Simulation summary

Within HSE, the (110) surface of AgPdY2 in P4/mmm, #123 (19.8 Å thick film) is found to have a calculated band gap of 0.00 eV.

A neutral Sr interstitial in Sr2Pd4Sn3As in P-4m2 (30-atom cell) was studied in r²SCAN+SOC, where its density of states within about 0.4 eV of the Fermi level equals 0.461 states/eV per atom.

Experimentally, bulk GdNbO4 (monoclinic fergusonite, C2/c) has a band gap of 4.93 eV (powder, UV-vis diffuse reflectance). Within HSEsol, the (001) surface of gadolinium niobate in I41/a, #88 (11.0 Å thick film) is found to have a calculated band gap of 5.22 eV.

Mo4Nb3Ta3W4 in Cmmm, #65 was studied in GGA-PBEsol, where its calculated band gap equals 0.00 eV.

A (001)-cut slab of MgNaO2Rb (thickness: approx. 9 Å, indexing: ordered cell, substitution: Cs for outermost Rb) was studied in rVV10, where its ionization potential equals 3.29 eV.

The (100) surface of LaP2PdRh in P4/nmm, #129 (8.4 Å thick film) was studied in r²SCAN, where its density of states within about 0.2 eV of the Fermi level equals 0.562 states/eV per atom.

Within r²SCAN+rVV10, the point defect Te_Sn^{×} in MnSnTe4Tl2 in I-42m, #121 (supercell size: 32 atoms) (remark: not the ground state) is found to have a net spin moment of the cell of 20 μB and a largest spin moment on one atom of 4.508 μB.

Within MACE-MPA-0+D3(BJ) (machine-learned potential), manganese(II) fluorosulfate in P-3, #147 (remark: without LO-TO splitting) is found to have a highest zone-center phonon of 1162 cm-1.

Cl3HgIIn2Pb in Cm, #8 was studied in PET-OMat-S+D3(BJ) (machine-learned potential), where its transverse speed of sound in a polycrystal equals 1.179 km/s and its elastic Debye temperature equals 124.8 K.

The point defect V_Fr^{×} in FrRbSb3 in Fmmm, #69 (supercell size: 30 atoms) was studied in r²SCAN, where its mean outward shift of the defect site's first shell of neighbours equals -0.051 Å and its largest shift of a host atom equals 0.269 Å.

Al2Se3 in Cmc21 was studied in HSE06+D3(BJ), where its bulk modulus equals 46 GPa.

A sheet of PtS2 in Pbca (4 layers) was studied in sX-LDA, where its calculated smallest direct gap equals 2.267 eV.

MoNb2Ta8W in I4/mmm, #139 was studied in r²SCAN, where its density equals 15.01 g/cm³, its mean distance to the nearest neighbour equals 2.814 Å, its lattice constant a equals 4.633 Å, its lattice constant c equals 19.73 Å, its mean distance from W to its 8 nearest neighbours equals 2.794 Å and its mean distance from Mo to its 8 nearest neighbours equals 2.794 Å.

Within r²SCAN+D3(BJ), the point defect Pd_Ta (site 1 of 2) in 6R-tantalum(IV) sulfide (site fraction 1/8) is found to have a density of states within about 0.4 eV of the Fermi level of 0.519 states/eV per atom.

Within optPBE-vdW, the (100) surface of Mg2MnSe3 in Imm2, #44 (4.2 Å thick film) (remark: not the ground state) is found to have a largest spin moment on one atom of 4.265 μB.

A neutral Ga vacancy (site 2 of 3) in Ga2AlN3 in P-4m2 (48-atom cell) was studied in r²SCAN+D4, where its net spin moment of the cell equals 1.008 μB and its largest spin moment on one atom equals 0.222 μB.

The (10-10) surface of Br3RbV in P63/mmc, #194 (12.7 Å thick film) was studied in r²SCAN, where its mean distance to the nearest neighbour equals 2.830 Å, its distance between the film's outermost nuclei equals 10.70 Å and its shortest distance between two atoms equals 2.630 Å.

The (101) surface of Cr8Rh in I4/mmm, #139 (10.8 Å thick film) was studied in HISS, where its work function equals 3.83 eV.

Within r²SCAN, Mo2Pt12W in I4/m, #87 is found to have a formation energy of -0.28 eV/atom.

The (11-20) surface of Ba2H2S in P-3m1, #164 (8.9 Å thick film) was studied in mTASK, where its ionization potential equals 3.82 eV.

Within HSE, Ag2CaPd2Sr in Imm2, #44 is found to have a bulk modulus of 67 GPa.

Within r²SCAN+D3(BJ), a nanosheet of C2CuF6O6S2 in P-1, #2 (1 ML) is found to have an electron affinity of 5.92 eV.

Within r²SCAN, the point defect V_Si^{×} (next to 4 Co, 2 Ge and 2 Ni) in Co2GeNi2Si3 in Pm, #6 (supercell size: 32 atoms) is found to have a density of states within about 0.4 eV of the Fermi level of 0.406 states/eV per atom.

zirconium monotelluride in P4/nmm, #129 was studied in HSE06+D3(BJ) (remark: doubtful: it includes the strain energy of another functional's geometry), where its formation energy equals -1.08 eV/atom.